{"compound": "Cs5F4I", "space_group": "C2/m, monoclinic", "method": "r²SCAN", "remark": "without LO-TO splitting", "highest Γ-point phonon frequency [1/cm]": 206}
{"compound": "MgBi4O8", "space_group": "P-1", "system": "+2% biaxial strain in the (001) plane, other dimensions held", "method": "GW (G0W0 from HSE06)", "calculated bandgap [eV]": 2.46}
{"compound": "TaSi2", "space_group": "Fddd", "method": "SevenNet-0 (machine-learned potential)", "lowest q = 0 optical phonon frequency ν_opt (minus sign if imaginary) [1/cm]": 94.61}
{"compound": "Zr2W3N5", "space_group": "P-6m2, hexagonal", "system": "in the unit cell of Ti2W3N5", "method": "r²SCAN", "calculated bandgap [eV]": 0.00}
{"compound": "BaAcGaO4", "space_group": "I4mm, tetragonal", "method": "r2SCAN+D3(BJ)", "formation energy [eV per atom]": -2.97}
{"compound": "pyrite-type MgO2", "method": "GGA-PBEsol", "remark": "without LO-TO splitting", "highest Γ-point phonon frequency [1/cm]": 904}
{"compound": "ordered Hg0.6Zn0.4Te", "space_group": "Imm2, orthorhombic", "method": "PET-MAD-S 1.6 (machine-learned potential)", "formation energy [eV per atom]": -0.36}
{"compound": "Pd2CuSn2", "space_group": "P-3m1, trigonal", "system": "in the unit cell of Pd2AgSn2", "method": "AM05", "density of states within about 0.2 eV of the Fermi energy [states/eV per atom]": 0.304}
{"compound": "Sr3P2", "space_group": "P-3m1, trigonal", "method": "AM05", "calculated direct gap Eg,dir [eV]": 1.164}
{"compound": "Li2YSbSe4", "space_group": "P2/m, monoclinic", "method": "PET-OMAD-S (machine-learned potential)", "Debye temperature ΘD from the average sound velocity [K]": 265.1}
{"compound": "Nb4Pt", "space_group": "I4/m", "method": "r²SCAN", "average volume per atom [A^3/atom]": 17.4}
{"compound": "LaHf2NbO8", "space_group": "I-4, tetragonal", "method": "HSE06+BSE", "remark": "doubtful", "electron–hole binding energy of the lowest direct excitonic state [eV]": 0.671, "first bright exciton energy EX [eV]": 4.483, "refractive index at λ = 589 nm from the Bethe–Salpeter equation": 2.250}
{"compound": "Hg4SSe3", "space_group": "Cm", "method": "GGA-PBEsol", "formation energy [eV per atom]": -0.20}
{"compound": "Rb2SeBr4", "space_group": "I4/mmm, tetragonal", "system": "ε_biax = +2% in the (110) plane, all other strains zero", "method": "rSCAN", "ΔE vs. the undeformed cell [meV per atom]": 1.874, "average in-plane normal stress (+ tensile, − compressive) [GPa]": 0.423}
{"compound": "YZnNiGe2", "space_group": "I-4m2", "method": "HSE", "bulk modulus [GPa]": 109}
{"compound": "ordered CsK0.5Rb0.5Se", "space_group": "P-4m2, tetragonal", "method": "HSE03+SOC", "C33 [GPa]": 24.33, "C44 [GPa]": 3.94, "isotropic Poisson ratio (VRH)": 0.332, "longitudinal sound speed in the polycrystalline material [km s⁻¹]": 2.520, "polycrystalline transverse sound velocity [km s⁻¹]": 1.263, "Debye temperature ΘD from the average sound velocity [K]": 117.7}
{"compound": "BaPdZn2Si", "space_group": "I4mm", "method": "HSE", "bulk modulus [GPa]": 66}
{"compound": "Sc2SSeTe", "space_group": "P2_1/m, monoclinic", "method": "r2SCAN+D3(BJ)", "directional harmonic mean hole mass ⟨1/mh*⟩⁻¹ [mₑ]": 0.386}
{"compound": "TmBi2O4Br", "space_group": "P4/mmm, tetragonal", "system": "(001) biaxial strain, ε = -0.75%", "experiment": "unstrained TmBi2O4Br (P4/mmm): volume = 16.95 Å³/atom (diffraction)", "method": "PBEsol+U", "average volume per atom [A^3/atom]": 16.7}
{"compound": "TlPSSe2", "space_group": "Immm", "method": "GGA-PBEsol", "remark": "without LO-TO splitting", "highest Γ-point phonon frequency [1/cm]": 504}
{"compound": "Mo3In", "space_group": "P4/mmm, tetragonal", "method": "HSE12s", "bulk modulus [GPa]": 176}
{"compound": "ordered In0.25Ga0.25Al0.5N", "space_group": "I-4, tetragonal", "system": "(001) biaxial strain, ε = +3%", "method": "GGA-PBEsol", "average volume per atom [A^3/atom]": 12.0}
{"compound": "TlTeS", "space_group": "P1, triclinic", "method": "GGA-PBEsol", "remark": "doubtful", "static dielectric constant κ": 60.9}
{"compound": "V2GaN", "space_group": "R-3m, rhombohedral", "method": "GGA-PBEsol", "average volume per atom [A^3/atom]": 11.5}
{"compound": "CdPb3Ga4O10", "space_group": "P1", "method": "SevenNet-0 (machine-learned potential)", "average volume per atom [A^3/atom]": 16.5}
{"compound": "ordered Cd0.25Hg0.375Zn0.375S", "space_group": "P3m1, trigonal", "method": "r2SCAN+rVV10", "average volume per atom [A^3/atom]": 23.0}
{"compound": "ordered HfTa0.5Nb0.5Ge", "space_group": "Immm, orthorhombic", "method": "DFT-LDA", "formation energy [eV per atom]": -0.66}
{"compound": "TeBiBr", "space_group": "P3m1", "experiment": "highest zone-centre phonon = 152 cm⁻¹ (ambient-pressure layered phase, BiTeI type, single crystal, 300 K, Raman spectroscopy)", "method": "PET-OMat-S+D3(BJ) (machine-learned potential)", "remark": "without LO-TO splitting", "highest Γ-point phonon frequency [1/cm]": 160}
{"compound": "SrAg2Zn", "space_group": "R-3m, rhombohedral", "method": "GGA-PBEsol", "average volume per atom [A^3/atom]": 23.5}
{"compound": "In2B6N5P3", "space_group": "P3m1, trigonal", "method": "GGA-PBEsol", "density of states within about 0.4 eV of the Fermi energy [states/eV per atom]": 0.069}
{"compound": "MgBeZn2S4", "space_group": "P3m1, trigonal", "method": "HSE", "calculated bandgap [eV]": 3.93}
{"compound": "ScCo3B2", "space_group": "P6/mmm, hexagonal", "method": "DFT-LDA", "density of states within about 0.2 eV of the Fermi energy [states/eV per atom]": 0.518}